A two-dimensional structure of Bi2SSeTe was studied in DFT-PBE, where its calculated band gap equals 1.3 eV.

Within vdW-DF, cubic Y4MgZnSe8 (F-43m, no. 216) (at 1 GPa) is found to have a hole mass (harmonic mean over directions) of 0.445 m_e.

orthorhombic RuCo5 (Amm2, no. 38) was studied in DFT-PBEsol, where its density of states within about 0.2 eV of the Fermi level equals 1.166 states/eV per atom, its spin polarisation near the Fermi level equals -11.96 % and its largest spin moment on one atom equals 1.657 μB.

Within GFN1-xTB (tight binding), tetragonal Si2C3 (I-4m2, no. 119) (+2.4% uniaxial strain along [001]) is found to have a calculated band gap of 1.7 eV.

Within DFT-PBEsol, YSc4N5 (I4/mmm) (remark: without LO-TO splitting) is found to have a highest zone-center phonon of 633 cm⁻¹.

tetragonal MoNiSi2 (P4/mmm, no. 123) was studied in MACE-MPA-0 (machine-learned potential), where its bulk modulus equals 252 GPa.

Co8Si3Ge (Pm) (+0.5% biaxial strain in the (001) plane) was studied in MACE-MPA-0 (machine-learned potential), where its volume equals 11 Å³ per atom.

monoclinic ScGaAl4N6 (Cm, no. 8) was studied in DFT-PBE (remark: doubtful), where its hole mass (harmonic mean over directions) equals 2.181 m_e.

In4Ga4SSe7 (P3m1) was studied in PET-OMAD-S+D3(BJ) (machine-learned potential), where its shear modulus (Hill average) equals 20.35 GPa, its Young's modulus (Hill average) equals 51.63 GPa, its elastic constant C11 equals 82.78 GPa, its elastic constant C12 equals 29.50 GPa, its elastic constant C13 equals 17.37 GPa and its elastic constant C33 equals 52.68 GPa.

Ba3P4 (Fdd2) was studied in PET-OMAD-S+D3(BJ) (machine-learned potential), where its volume equals 28 Å³ per atom. In the lab, it shows a volume of 29.74 Å³/atom (diffraction).

GeSnS3Se (P3m1) (-3% biaxial strain in the (0001) plane) was studied in PBE+D3(BJ), where its energy relative to the unstrained cell equals 19.87 meV/atom and its mean in-plane stress, positive in tension equals -5.092 GPa.

matlockite PbFCl (at 6 GPa) was studied in AM05, where its electron effective mass equals 0.39 electron masses.